DFT results

hexagonal BaTiO3 in P63/mmc, hexagonal, O vacancy defect (v_O) by the study of a defect (r²SCAN, against HSE06's band edges) → defect formation energy at mid-gap under the most favorable growth conditions -3.62 eV
ScVGe in I4/mmm, tetragonal by r²SCAN+rVV10 → volume 18 A^3/atom
Hf3TaAl2C2 (0001) surface in P3m1, trigonal by r2SCAN meta-GGA → surface energy per unit area 2.1 J m-2
Sc4Mg in C2/m by r²SCAN+rVV10 (remark: the magnetic order is undecided) → total magnetic moment per atom 0.0 μ_B/atom
InSb2Se3 (0001) surface in P-3m1, trigonal by the study of adsorption in HSE06 (starting from r²SCAN+rVV10's structures) → adsorption energy E_ads of O at the HSE06 level 2.66 eV, adsorption energy E_ads of S at the HSE06 level 1.78 eV, oxygen adsorption energy minus sulfur adsorption energy with the HSE06 hybrid functional 0.88 eV
beta-InGaO3 by HSE06 hybrid DFT → theoretical minimum direct energy gap 3.57 eV [experiment: band gap = 3.3 eV (β-Ga2O3 type, approximate)]
CuC2N3H2 in P-1, triclinic by r²SCAN+rVV10 → elastic shear modulus 13 GPa, tensile modulus 34 GPa
Sr3Co2O6 (10-14) surface in R-3c, rhombohedral by r2SCAN meta-GGA → surface energy per unit area 1.1 J m-2
RhGa15Bi8P8 in C2 by r²SCAN+rVV10 → volume 25 A^3/atom
Ti2InN in P63/mmc, hexagonal by DFT (PBEsol) → mass density 6.66 g/cc, formation energy with respect to competing phases -68 meV per atom, DOS at E_F 0.58 per eV per atom [experiment: density = 6.54 g/cm³ (theoretical density from lattice parameters)]
Mg2Ag5Sn in Pbam by r²SCAN+rVV10 → total magnetic moment per atom 0.0 μ_B/atom
beta-Ba2TiO4 by HSE06 hybrid DFT → volume 18 A^3/atom [experiment: volume = 17.65 Å³/atom (diffraction)]
chalcopyrite AgGaS2 in I-42d, tetragonal by DFT (PBEsol) → total magnetic moment per atom 0.0 μ_B/atom
ScCo in Pm-3m by r2SCAN meta-GGA → average formation energy E_f for a vacancy set 1.93 eV
Bi3SbTe6 in P21/m, monoclinic by HSE06 hybrid DFT → theoretical VBM–CBM gap 0.9 eV
BaSrZrNbO6 in P4mm, tetragonal by r2SCAN meta-GGA → B_0 173 GPa